First-principles data

tetragonal Tl$_{2}$AsBi (space group I$\bar{4}$2d, tetragonal); TPSS; electronic DOS in a window of about ±0.2 eV centered on the Fermi energy: 0.166 states/eV per atom
hexagonal Ba-In compound BaIn$_{2}$ (space group P6$_{3}$/mmc, hexagonal); vdW-DF3-opt2 (remark: doubtful: it includes the strain energy of another functional's geometry); ΔE$_{f}$: -0.53 eV per atom
cubic Ti-Mn-Ga compound TiMn$_{2}$Ga (space group Fm$\bar{3}$m, cubic), (001)-plane biaxial strain: +1.2%; r²SCAN+rVV10 (remark: doubtful); calculated E$_{gap}$: 0.00 eV
BaSrAu2Ga2Sn4 (space group Amm2); r²SCAN; volumetric mass density: 7.944 g cm⁻³; nearest-neighbor distance averaged over all atoms: 2.853 Å; a-axis length: 6.779 Å; unit-cell parameter b: 6.759 Å; c-axis lattice parameter: 11.25 Å; mean distance between the gold site and the 5 closest atoms: 2.765 Å
cubic Ti-Ru-Al compound TiRuAl$_{2}$ (space group F$\bar{4}$3m, cubic), under 8 GPa pressure; HSE06 (remark: without LO-TO splitting); highest Γ-point phonon frequency: 412 1/cm
trigonal Mo$_{3}$ZrS$_{6}$Te$_{2}$ (space group P3m1, trigonal); rev-vdW-DF2; total magnetic moment per atom: 0.00 μB per atom
tetragonal Bi$_{2}$OS$_{2}$ (space group P4/nmm, tetragonal), +6.75% shear, axes [001] and [100]; rVV10; strain-induced change in total energy: 4.322 meV per atom; shear stress: 0.889 GPa
A15 Zr3Sn (space group Pm-3n); r²SCAN; cell volume per atom: 22.4 Å³/atom; vs measured: volume 22.31 Å³/atom (diffraction)
tetragonal Cs$_{3}$AuI$_{2}$ (cesium gold iodide) (space group I4/mmm, tetragonal); N12; electron effective mass m*: 0.58 m0
tetragonal KTaN$_{2}$ (potassium tantalum nitride) (space group I$\bar{4}$2d, tetragonal); LAK; cell volume per atom: 18.7 Å³/atom
monoclinic AlGa$_{3}$InAs$_{2}$Sb$_{3}$ (space group Cm, monoclinic), under 6 GPa pressure; r²SCAN; cell volume per atom: 25.2 Å³/atom
KAu2PSe4 (space group I222), 1.5 GPa; evGW0@r²SCAN; calculated E$_{g}$^dir: 1.961 eV
Ga4SeS3 (space group Cm); MACE-MPA-0+D3(BJ) (machine-learned potential); bulk modulus K: 37 GPa
monoclinic LuAlNb$_{2}$O$_{8}$ (lutetium aluminum niobium oxide) (space group Cm, monoclinic); HSE06+BSE (remark: doubtful); binding energy of the lowest zero-momentum exciton: 0.733 eV; energy of the first bright exciton: 4.404 eV; refractive index at λ = 589 nm from the Bethe–Salpeter equation: 2.110
Al4SiGe3P4 (space group Cm); HSE06 (remark: doubtful); electron effective mass m*: 0.28 m0
rhombohedral Ga$_{5}$Al$_{3}$P$_{8}$ (gallium aluminum phosphide) (space group R3m, rhombohedral); PET-OMAD-S (machine-learned potential); bulk modulus K: 80 GPa
orthorhombic V-Ru-Rh-Pt compound VRuRhPt (space group Pmmm, orthorhombic); optB88-vdW; ΔE$_{f}$: -0.37 eV per atom
PbGe8Si3 (space group P3m1), at 1 GPa; r²SCAN; cell volume per atom: 23.0 Å³/atom
monoclinic TiZrSnS$_{6}$ (titanium zirconium tin sulfide) (space group Cm, monoclinic); rVV10; cell volume per atom: 22.5 Å³/atom
rhombohedral AlIn$_{4}$P$_{3}$As$_{2}$ (space group R3m, rhombohedral); GGA-PBEsol; isotropic aggregate V$_{S}$: 2.571 km s⁻¹; Θ$_{D}$ (elastic): 290.6 K
monoclinic NbScSrBaO$_{6}$ (space group Cm, monoclinic), (001)-plane biaxial strain: -0.5%; GW (G₀W₀@HSE06); calculated E$_{g}$^dir: 4.984 eV
HfSiCSn (space group R3m), on the lattice of GeSiCSn; PET-OMat-S (machine-learned potential); min. optical phonon freq. at Γ (imag. as negative): -76.09 1/cm
tetragonal Y-Pd-Mg compound Y$_{3}$PdMg$_{2}$ (space group P4/mmm, tetragonal); r²SCAN; electronic DOS in a window of about ±0.2 eV centered on the Fermi energy: 0.831 states/eV per atom
orthorhombic AlZnNO (space group Pca2$_{1}$, orthorhombic); r²SCAN; electron effective mass m*: 0.30 m0
orthorhombic ZrSe (zirconium selenide) (space group Cmcm, orthorhombic); r²SCAN; ΔE$_{f}$: -1.46 eV per atom
monoclinic Ga$_{2}$S$_{2}$Se (space group Cc, monoclinic); GGA-PBEsol; min. optical phonon freq. at Γ (imag. as negative): 59.82 1/cm; orientationally averaged electronic relative permittivity ε$_{r}$,∞: 6.731; static refractive index n(0) averaged over directions: 2.595
tetragonal Sr-Ir-Au compound Sr$_{4}$IrAu (space group P4/mmm, tetragonal); PET-OMat-S (machine-learned potential); min. optical phonon freq. at Γ (imag. as negative): 24.08 1/cm
triclinic InLi$_{2}$RbBr$_{5}$Cl (space group P1, triclinic), under 2 GPa pressure; GGA-PBEsol; min. optical phonon freq. at Γ (imag. as negative): 44.69 1/cm; orientationally averaged electronic relative permittivity ε$_{r}$,∞: 3.285; static refractive index n(0) averaged over directions: 1.813
tetragonal Fe$_{2}$CrCSn (space group P4/mmm, tetragonal), under uniaxial strain of +1.5% in the [001] direction; HSE06; electronic DOS in a window of about ±0.2 eV centered on the Fermi energy: 0.326 states/eV per atom; DOS spin polarization near E$_{F}$: 7.44 %; largest atomic spin magnetic moment: 3.290 μB
tetragonal Ti-Zr-Cu compound TiZr$_{3}$Cu$_{2}$ (space group P4mm, tetragonal); GGA-PBEsol; cell volume per atom: 17.7 Å³/atom
trigonal MgZn$_{2}$F$_{6}$ (magnesium zinc fluoride) (space group P$\bar{3}$1m, trigonal), under 8 GPa pressure; r²SCAN; min. optical phonon freq. at Γ (imag. as negative): 60.24 1/cm; orientationally averaged electronic relative permittivity ε$_{r}$,∞: 2.284; static refractive index n(0) averaged over directions: 1.511
SrZn2Al2 (space group P4/mmm); LDA; calculated E$_{gap}$: 0.00 eV